{"compound": "Zn8S6TeSe", "space_group": "Pm, monoclinic", "method": "SevenNet-0 (machine-learned potential)", "K0 [GPa]": 61}
{"compound": "SrLa2S2F4", "space_group": "I4/mmm", "method": "SevenNet-0+D3(BJ) (machine-learned potential)", "K0 [GPa]": 86}
{"compound": "Ti4AlC2O", "space_group": "P-6m2, hexagonal", "system": "on the lattice of Ti4GaC2O", "method": "PBEsol", "K0 [GPa]": 192}
{"compound": "Ta2Co5NiAl4", "space_group": "I4/mmm", "method": "PBEsol", "K0 [GPa]": 207}
{"compound": "HfV2C2", "space_group": "Immm, orthorhombic", "method": "PBEsol", "K0 [GPa]": 215}
{"compound": "Sc4Sb3Se", "space_group": "Cmmm, orthorhombic", "method": "PET-OMAD-S (machine-learned potential)", "K0 [GPa]": 73}
{"compound": "CuGa2AsS2", "space_group": "I-4m2, tetragonal", "method": "PBEsol", "K0 [GPa]": 79}
{"compound": "Y2S3", "space_group": "P-3m1, trigonal", "method": "HSE06", "K0 [GPa]": 72}
{"compound": "ordered GaP0.25As0.75", "space_group": "Amm2, orthorhombic", "method": "GFN1-xTB (tight binding)", "K0 [GPa]": 60}
{"compound": "CoIrF6", "space_group": "P-3, trigonal", "method": "PET-OMat-S (machine-learned potential)", "K0 [GPa]": 32}
{"compound": "Ir8Fe", "space_group": "I4/mmm, tetragonal", "method": "r2SCAN", "K0 [GPa]": 342}
{"compound": "InHOSe", "space_group": "P2_1/m, monoclinic", "method": "PBEsol", "K0 [GPa]": 44}
{"compound": "AgTi4", "space_group": "R-3m, rhombohedral", "method": "EAM (force field)", "K0 [GPa]": 97}
{"compound": "CaCoRuGe2", "space_group": "F222, orthorhombic", "system": "F222 order", "method": "SevenNet-0 (machine-learned potential)", "K0 [GPa]": 92}
{"compound": "MgPt5Al2", "space_group": "I4/mmm", "method": "EAM (force field)", "remark": "doubtful: it relaxed to a cell whose proportions differ from the given one's by over 8%", "K0 [GPa]": 212}
{"compound": "Mn2Co4SiGe", "space_group": "P4/mmm, tetragonal", "method": "PBEsol", "K0 [GPa]": 236}
{"compound": "Co7Ag", "space_group": "Fmm2, orthorhombic", "method": "EAM (force field)", "K0 [GPa]": 170}
{"compound": "CdCl2", "space_group": "R-3m, rhombohedral", "method": "rev-vdW-DF2", "K0 [GPa]": 23}
{"compound": "Ti3Sn", "space_group": "Pm-3m, cubic", "method": "PBEsol", "K0 [GPa]": 124}
{"compound": "EuRu2SiP", "space_group": "I4mm, tetragonal", "method": "PET-OMat-S (machine-learned potential)", "K0 [GPa]": 105}
{"compound": "InSCl", "space_group": "R3m", "method": "LDA", "K0 [GPa]": 30}
{"compound": "ordered CaIn0.8Al0.2", "space_group": "P4/mmm, tetragonal", "system": "on the lattice of Ca5Mg4Al", "method": "r2SCAN", "K0 [GPa]": 27}
{"compound": "Fe5Al3", "space_group": "Immm, orthorhombic", "method": "PET-OMat-S (machine-learned potential)", "K0 [GPa]": 138}
{"compound": "NaLiMnS2", "space_group": "Cm", "method": "r2SCAN", "K0 [GPa]": 41}
{"compound": "ScNi4Cu", "space_group": "F-43m, cubic", "method": "SevenNet-l3i5 (machine-learned potential)", "K0 [GPa]": 197}
{"compound": "Fe5IrSi2", "space_group": "P-4m2, tetragonal", "method": "SevenNet-l3i5 (machine-learned potential)", "K0 [GPa]": 275}
{"compound": "VCr7", "space_group": "P4/mmm, tetragonal", "method": "PBEsol", "K0 [GPa]": 272}
{"compound": "Sc2Ir4SnGe", "space_group": "P4/nmm", "method": "r2SCAN", "K0 [GPa]": 206}
{"compound": "Cr3Te4", "space_group": "R-3, rhombohedral", "measured": "Cr3Te4 (C2/m): bulk modulus = 43 GPa (powder, synchrotron XRD in diamond anvil cell to 30 GPa)", "method": "PBEsol", "K0 [GPa]": 52}
{"compound": "hexagonal LiO", "space_group": "P63/mmc", "measured": "bulk modulus = 94.77 GPa (powder, synchrotron XRD in a diamond anvil cell to 57 GPa)", "method": "PBEsol", "K0 [GPa]": 77}
{"compound": "Ta3TiC2Ge2", "space_group": "P3m1, trigonal", "method": "HSE06", "K0 [GPa]": 210}
{"compound": "Ba4SnBr10", "space_group": "I4/m, tetragonal", "method": "PET-MAD-S 1.6 (machine-learned potential)", "K0 [GPa]": 29}